vdW-DF gives ScYN$_2$ (P4/nmm, No. 129) a theoretical smallest direct gap of 0.173 eV.
PBEsol gives Mg$_4$RhAu$_3$ (Im-3m, No. 229) an electronic DOS in a window of about ±0.4 eV centered on the Fermi energy of 0.406 states/eV per atom, a max. Γ phonon freq. (computed cell) of 285.6 cm⁻¹ and an E$_{mix}$ (ref. MgRh and MgAu, both Pm-3m) of -8.419 meV/atom.
PET-MAD-S 1.6 (machine-learned potential) gives K$_2$PtBr$_4$ (P4/mmm, No. 123) ((001) biaxial strain, ε = -2%) a mean atomic volume of 32.6 Å³/atom.
WC gives B20 RuSi a theoretical smallest direct gap of 0.329 eV. In experiments on it, the band gap is 0.26 eV (electrical transport).